{"compound": "MgCdHgSe3", "space_group": "P3m1", "method": "PBEsol+D3(BJ)", "bulk modulus [GPa]": 54}
{"compound": "ordered In0.5Al0.5As0.25Sb0.75", "space_group": "R3m", "method": "LDA", "density of states within about 0.2 eV of the Fermi level [states/eV per atom]": 0.035}
{"compound": "WC-type NbN", "space_group": "P-6m2", "system": "+1.2% shear strain between [1-100] and [11-20]", "experiment": "unstrained NbN (Fm-3m): band gap = 0 eV (a metal, no gap)", "method": "PBEsol", "computed band gap [eV]": 0.00}
{"compound": "Sr5Mo5Si6", "space_group": "Cm", "method": "PBEsol", "formation energy [eV per atom]": 0.05}
{"compound": "GaAl6P7", "space_group": "Cm", "system": "-2% biaxial strain parallel to (010)", "method": "r2SCAN", "hole mass (harmonic mean over directions) [m_e]": 0.377, "energy relative to the unstrained cell [meV/atom]": 9.951, "mean in-plane stress, positive in tension [GPa]": -3.916}
{"compound": "ordered GeSe0.4Te0.6", "space_group": "R-3m", "system": "1 GPa", "method": "r2SCAN", "change in volume [%]": -1.667}
{"compound": "Ga2Al3Sb5", "space_group": "Imm2", "system": "-0.75% biaxial strain in the (100) plane", "method": "r2SCAN", "volume [Å³ per atom]": 29.0}
{"compound": "Al2NP", "space_group": "P-4m2", "method": "PBEsol", "shear modulus (Hill average) [GPa]": 58.05, "Young's modulus (Hill average) [GPa]": 149.6, "elastic constant C11 [GPa]": 193.6, "elastic constant C12 [GPa]": 67.63, "elastic constant C13 [GPa]": 95.61, "elastic constant C33 [GPa]": 154.9}
{"compound": "rutile SnO2", "space_group": "P42/mnm", "system": "+1.5% uniaxial strain along [001]", "experiment": "unstrained SnO2 (P42/mnm): band gap = 3.6 eV (300 K, optical)", "method": "HSE06@PBE", "computed band gap [eV]": 2.23}
{"compound": "CoPd", "space_group": "P-6m2", "system": "under uniaxial strain of +0.75% in the [0001] direction", "experiment": "unstrained CoPd (alloy, Fm-3m): ordered moment = 2 μB (for Co, neutron diffuse scattering)", "method": "r2SCAN", "density of states within about 0.2 eV of the Fermi level [states/eV per atom]": 0.948, "mean Fermi velocity [10⁵ m/s]": 3.637, "spin polarisation near the Fermi level [%]": -73.61, "largest spin moment on one atom [μB]": 2.115, "energy relative to the unstrained cell [meV/atom]": 0.652, "uniaxial stress, positive in tension [GPa]": 2.072}
{"compound": "Li2VOsO6", "space_group": "R3", "method": "PBEsol", "density of states within about 0.2 eV of the Fermi level [states/eV per atom]": 0.551}
{"compound": "Ca2TiSnO6", "space_group": "Pmm2", "method": "WC", "remark": "doubtful: it includes the strain energy of another functional's geometry", "formation energy [eV per atom]": -2.71}
{"compound": "SrSc2TiO6", "space_group": "P4/mmm", "method": "rigid-ion Morse (force field)", "volume [Å³ per atom]": 13.2}
{"compound": "orthorhombic tridymite (silicon dioxide)", "space_group": "C222_1", "experiment": "SiO2 (rutile (stishovite), P42/mnm): highest zone-centre phonon = 967 cm⁻¹ (Raman scattering)", "method": "AM05", "remark": "without LO-TO splitting", "highest zone-center phonon [cm⁻¹]": 1209}
{"compound": "orthorhombic calcium chloride", "space_group": "Pnnm", "method": "PBEsol", "remark": "without LO-TO splitting", "highest zone-center phonon [cm⁻¹]": 246}
{"compound": "ordered Ge0.125Si0.875", "space_group": "P-43m", "method": "PBEsol", "computed smallest direct gap [eV]": 0.280}
{"compound": "CsAu3O2", "space_group": "P-3m1", "system": "constrained to the CsAg3O2 lattice", "method": "PBE", "remark": "without LO-TO splitting", "highest zone-center phonon [cm⁻¹]": 515}
{"compound": "AuCu3In4", "space_group": "P2/m", "method": "PBEsol", "remark": "doubtful", "lattice constant a [Å]": 5.091, "lattice constant b [Å]": 4.086}
{"compound": "Cu2GaAlO4", "space_group": "P-3m1", "system": "+0.5% uniaxial strain along [11-20]", "method": "PBEsol", "mean transverse strain [%]": -0.097}
{"compound": "Sc2GaN3", "space_group": "P-6m2", "method": "MACE-MPA-0 (machine-learned potential)", "shear modulus (Hill average) [GPa]": 69.18, "Young's modulus (Hill average) [GPa]": 179.3, "Poisson's ratio (Hill average)": 0.296, "longitudinal speed of sound in a polycrystal [km/s]": 7.392, "transverse speed of sound in a polycrystal [km/s]": 3.980, "elastic Debye temperature [K]": 565.8}
{"compound": "Tl2LiInCl6", "space_group": "P4/mmm", "method": "PET-OMat-S (machine-learned potential)", "volume [Å³ per atom]": 28.0}
{"compound": "Hf6VSiC4", "space_group": "P-6m2", "method": "PBEsol", "magnetic moment [μB per atom]": 0.09}
{"compound": "GeSi5", "space_group": "Imm2", "method": "PET-MAD-S 1.6 (machine-learned potential)", "volume [Å³ per atom]": 20.6}
{"compound": "CdInS2Cl", "space_group": "P2/m", "method": "r2SCAN", "formation energy [eV per atom]": -0.75}